Computed values

Ni3Sb4Sr2Zr (space group P-4m2); AM05; electronic density of states near the Fermi level (within about 0.2 eV): 0.481 states/eV per atom
CoFe (space group Cmme); DFT (PBEsol); mean atomic volume: 11 A^3/atom [expt.: CoFe (Pm-3m): volume = 11.66 Å³/atom (diffraction)]
ordered Ba1.5Sr0.5GeO3 (space group P-3m1), ε_biax = +2% in the (10-10) plane; r2SCAN meta-GGA (remark: doubtful); electron band mass: 0.98 m₀
F9K3MnZn2 (space group P63/mmc); PBE+U; heat of formation: -2.9 eV atom⁻¹
Cu5Ge (space group R32); optB88-vdW; calculated band gap Eg: 0.0 eV
MnNb2Zr (space group P4/mmm), +3% [110] uniaxial strain; DFT (PBEsol); electronic density of states near the Fermi level (within about 0.2 eV): 0.951 states/eV per atom; mean magnitude of the group velocity on the Fermi surface: 3.686 10⁵ m/s; strain energy per atom: 1.831 meV atom⁻¹; σ_uniaxial (tensile > 0): 1.633 GPa
BeMnS2 (space group I-42d); r2SCAN meta-GGA; electron band mass: 2.02 m₀
ordered Hg0.25Mg0.5Zn0.25Te (space group Pmm2); DFT (PBEsol); GH: 14.24 GPa; VRH Young's modulus: 38.26 GPa; Poisson's ratio from the Hill-averaged bulk and shear moduli: 0.343; polycrystalline longitudinal sound velocity: 3.347 km/s; polycrystalline transverse sound velocity: 1.635 km/s